Simulation summary

Q: What does EAM (force field) give for Pt3NiCu8 (Pmmm)?
A: The volume is 11.8 Å³/atom.

Q: What does WC give for Zn5CuO6 (P3m1)?
A: The largest spin moment on one atom is 0.018 μB.

Q: What does LDA give for Sn3CaBa2O9 (Cmmm) (remark: doubtful: it includes the strain energy of another functional's geometry)?
A: The formation energy is -2.54 eV/atom.

Task: estimate the revTPSS result for B2 GaNi (Pm-3m) (at the lattice parameters of NiAl).
Answer: density of states within about 0.2 eV of the Fermi level 0.419 states/eV per atom, mean Fermi velocity 7.459 10⁵ m/s, shear modulus (Hill average) 56.57 GPa, Young's modulus (Hill average) 154.2 GPa, elastic constant C11 216.8 GPa and elastic constant C12 172.9 GPa

Q: What does PBE give for NiCo2RuSi8 (C2/m) (3 GPa)?
A: The longest distance from Ni to its first shell of neighbours is 2.369 Å and the change in volume is -1.687 %.

Q: What does r2SCAN give for GeSiN2O (Cm) (under biaxial strain of -0.75% in the (100) plane)?
A: The volume is 12.8 Å³/atom.

Q: What does PBE give for a nanosheet of VSSe (isotropic in-plane strain of -0.5%)?
A: The largest spin moment on one atom is 0.908 μB, the energy relative to the unstrained cell is 0.700 meV/atom and the mean in-plane stress, positive in tension is -0.607 N/m.

Task: estimate the r2SCAN result for cuprokalininite (Cr2CuS4).
Answer: volume 17.0 Å³/atom
Experiment gives it a volume of 16.91 Å³/atom (diffraction).

Task: estimate the SevenNet-l3i5 (machine-learned potential) result for GeSnSi4N8 (P1).
Answer: shear modulus (Hill average) 103.0 GPa, Young's modulus (Hill average) 266.4 GPa, Poisson's ratio (Hill average) 0.293, Vickers hardness (empirical estimate) 15.55 GPa, longitudinal speed of sound in a polycrystal 8.866 km/s and transverse speed of sound in a polycrystal 4.798 km/s

Q: What does PBE+D3(BJ) give for SnVS4 (P-3m1) (+1% uniaxial deformation along [1-100])?
A: The density of states within about 0.2 eV of the Fermi level is 0.315 states/eV per atom, the spin polarisation near the Fermi level is 89.56 %, the largest spin moment on one atom is 1.124 μB, the energy relative to the unstrained cell is 0.747 meV/atom and the uniaxial stress, positive in tension is 1.149 GPa.

Q: What does rev-vdW-DF2 give for Pb4SSe3 (Pmm2)?
A: The volume is 28.4 Å³/atom.

Task: estimate the PET-MAD-S 1.6 (machine-learned potential) result for Ga4YN5 (R-3m).
Answer: bulk modulus 226 GPa